According to vdW-DF3-opt2, B20 CoSi in P213 has a total magnetic moment per atom of 0.00 Bohr magnetons per atom. According to PBE+D3, β1-Ni3Si has an orientation-averaged shear modulus G of 117 GPa, a Young's modulus (isotropic average) of 301 GPa, an isotropic Poisson's ratio of 0.287, a c11 of 343 GPa, a c12 of 182 GPa and a c13 of 182 GPa. In experiments on it, the Young's modulus is 139.3 GPa. At the MS2 level, hcp Sc in P63/mmc shows a unit cell dimension a of 3.286 Å and a c-axis lattice parameter of 5.307 Å. Experimentally, it has a = 3.309, c = 5.273 Å. According to r2SCAN+D4, LuFe2O4 in R-3m has a ΔEf of -2.41 eV/atom. According to revPBE, Ti2GaN MAX phase has a bulk modulus of 151 GPa. In experiments on it, the bulk modulus is 189 GPa (hexagonal, fit to compression data up to about 50 GPa). At the revPBE+D3 level, Cs2AgBiBr6 double perovskite shows a ΔEf of -1.13 eV/atom. At the HSEsol level, Cs5P5Se12 in P-4 shows a unit cell dimension a of 13.969 Å and a c-axis lattice parameter of 7.496 Å. In the lab, it shows a = 13.968, c = 7.546 Å (292 K, diffraction). According to vdW-DF2, zircon-type YCrO4 has a total magnetic moment per atom of 0.17 Bohr magnetons per atom. At the vdW-DF2 level, hexagonal PrNi5 in P6/mmm shows a longitudinal wave velocity vl of 4.76 km/s, a shear sound velocity of 2.45 km/s and a Debye temperature (ΘD) of 326 K. Measurements on it find a Debye temperature of 334 K (calorimetric). At the PBE level, hexagonal Cs2W3O9(TeO3) in P6_3 shows a ΔEf of -2.03 eV/atom. According to r2SCAN, monoclinic Ca4GdO(BO3)3 in Cm has a spin magnetic moment of Gd of 6.84 μ_B. At the LDA level, D024 HfPd3 in P63/mmc shows a ΔEf of -0.92 eV/atom. When it is measured, the formation enthalpy is -354 kJ/mol. At the PBE+D3 level, zinc-blende GaSb in F-43m shows an orientation-averaged shear modulus G of 30.7 GPa, a Young's modulus (isotropic average) of 76.6 GPa, an isotropic Poisson's ratio of 0.247, a c11 of 78.7 GPa, a c12 of 36.4 GPa and a c13 of 36.4 GPa. Experimentally, GaSb (F-43m) has a shear modulus of 34.2 GPa (isotropic average of measured elastic constants), a Young's modulus of 88 GPa (zincblende, isotropic polycrystal average), a Poisson's ratio of 0.31 (zincblende), a C11 of 88.34 GPa (single crystal, 300 K) and a C12 of 40.3 GPa (at 298 K, from ultrasonic wave velocities). According to HSE06, hexagonal Pt2B in P6_3/mmc has a volume per atom of 12.6 Å3/atom. At the PBE+U level, double perovskite Ba2CoWO6 shows a unit cell dimension a of 8.194 Å. As measured, it has a = 8.106 Å (cubic double perovskite, rock-salt ordered, 300 K, neutron powder diffraction). At the RPBE level, orthorhombic IrS2 in Pnma shows a volume per atom of 17.5 Å3/atom. In experiments on it, the volume is 16.54 Å³/atom (diffraction). At the B3LYP level, tetragonal TlSe in I4/mcm (on the r2SCAN+rVV10 structure) shows a calculated smallest direct band-gap energy Eg,dir of 1.53 eV. Measurements on TlSe (I4/mcm) find a smallest direct gap of 1.05 eV (along c, polarised optical measurement). At the B3LYP level, orthorhombic Ba3GeS5 in Pnma shows a volume per atom of 29.6 Å3/atom. Measurements on Ba3GeS5 (Pnma) find a volume of 27.49 Å³/atom (296 K, diffraction). According to r2SCANh, AlB2-type MgB2 in P6/mmm (remark: without LO-TO splitting) has a highest phonon wavenumber at q = 0 (without LO–TO splitting) of 729 cm^-1. At the AM05 level, CsSbSe2 in P21/c shows a unit cell dimension a of 7.848 Å, a lattice parameter b of 10.193 Å, a c-axis lattice parameter of 7.492 Å and a β of 102.54 °. At the PBE level, AlI3 in P21/c shows a ΔEf of -0.67 eV/atom. Experimentally, AlI3 (P21/c) has a formation enthalpy of -310 kJ/mol (298 K). According to r2SCAN0, monoclinic CuCd(SeO3)2 in P2_1/c has a calculated bandgap of 5.39 eV. According to r2SCAN, orthorhombic Ta2NiS5 in Cmcm has a unit cell dimension a of 3.438 Å, a lattice parameter b of 12.793 Å and a c-axis lattice parameter of 15.181 Å. In experiments on it, a = 3.415, b = 12.146, c = 15.097 Å (orthorhombic, earlier experimental structure determination, on the paper's own axes). At the vdW-DF-cx level, monoclinic Ga2S3 in Cc shows a volume per atom of 21.3 Å3/atom. Experimentally, it has a volume of 21.34 Å³/atom (294 K, diffraction). According to PBE+U, spinel MgCr2O4 has a volume per atom of 10.7 Å3/atom. As measured, it has a volume of 10.32 Å³/atom (293 K, diffraction). At the PBEsol level, orthorhombic Ba3Er2P4S16 in Pbcn shows a unit cell dimension a of 18.886 Å, a lattice parameter b of 10.172 Å and a c-axis lattice parameter of 12.470 Å. Measurements on it find a = 19.078, b = 10.241, c = 12.568 Å (293 K, diffraction, on the paper's own axes). At the PBE level, double perovskite Ba2EuSbO6 shows a unit cell dimension a of 8.591 Å. In experiments on it, a = 8.489 Å. At the PBE level, Tb3Fe5O12 in Ia-3d shows a bulk modulus of 147 GPa. At the r2SCANh level, tetragonal Cu2ZnSnS4 in I-4 (at the r²SCAN equilibrium geometry) shows a calculated bandgap of 1.13 eV. According to r2SCAN, La4Ni3O10 in Cmce has a total magnetic moment per atom of 0.24 Bohr magnetons per atom. According to PBE, β-Ga2Se3 in Cc has a unit cell dimension a of 6.811 Å, a lattice parameter b of 12.007 Å, a c-axis lattice parameter of 6.768 Å and a β of 108.51 °. As measured, it has a = 6.66 Å (diffraction structure determination, on the paper's own axes). According to optB86b-vdW, hemimorphite (Zn4Si2O7(OH)2·H2O) has a ΔEf of -1.80 eV/atom. Experiment gives it a formation enthalpy of -3865 kJ/mol for Zn4Si2H4O10 (298.15 K, melt solution calorimetry).